Within DFT-PBE, a (11-20) slab of Zn2SSe (R3m) (3.9 Å slab) is found to have an E_vac − E_CBM of 3.22 eV. Within DFT-PBEsol, a (10-10) slab of wurtzite BP (P6_3mc) (8.3 Å slab) is found to have an E_vac − E_CBM of 4.52 eV. Within DFT (LDA), a two-dimensional (2D) nanosheet of GeSb2S2Te2 (R3m) (1L nanosheet) (remark: doubtful) is found to have an E_vac − E_CBM of 5.64 eV. Within rVV10, a (010) slab of AlSc3Y2N6 (C2/m) (9.7 Å slab) is found to have an E_vac − E_CBM of 2.48 eV. A two-dimensional (2D) nanosheet of 1T-HfS2 (1L nanosheet) was studied in DFT (LDA), where its E_vac − E_CBM equals 5.41 eV. Within DFT-PBEsol, the (100) surface of GeSiO4 (P-421m) (6.5 Å film) is found to have an E_vac − E_CBM of 5.56 eV. Within DFT-PBEsol, a (010) slab of Al2AsP (Pmc2_1) (13.6 Å slab) is found to have an E_vac − E_CBM of 4.09 eV. A (11-20) slab of 3R-InAgO2 (6.6 Å slab) was studied in DFT-PBEsol, where its E_vac − E_CBM equals 4.68 eV. Within DFT-r2SCAN, a two-dimensional (2D) nanosheet of Sb2Te3 is found to have an E_vac − E_CBM of 4.19 eV. Within DFT-HSE06, a (110)-oriented film of SiS2 (with a thickness of about 14 Å) is found to have an E_vac − E_CBM of 3.98 eV. Within DFT-r2SCAN, a (10-11)-oriented film of Zn2CaSb2 (thickness ≈ 14 Å, Mg substituted for the outermost Zn) is found to have an E_vac − E_CBM of 2.84 eV. Within DFT-PBE, a (010) slab of Pb5S4Te (C2/m) (4.3 Å slab) is found to have an E_vac − E_CBM of 3.18 eV. The (100) surface of TaAs (I41md) (3.4 Å film) was studied in DFT (LDA), where its E_vac − E_CBM equals 5.08 eV. A (010) slab of Zn2Cd3S5 (Cm) (6.0 Å slab) was studied in DFT-PBE, where its E_vac − E_CBM equals 4.00 eV. Within DFT-r2SCAN, a two-dimensional (2D) nanosheet of AlIn5Te6 (remark: doubtful) is found to have an E_vac − E_CBM of 3.64 eV. Within DFT-PBEsol, the (100) surface of ZrSe2 (P21/c) (12.8 Å film) is found to have an E_vac − E_CBM of 5.22 eV. As measured, ZrSe2 (P-3m1) has an electron affinity of 5.02 eV ((001) face, photoemission threshold minus known band gap).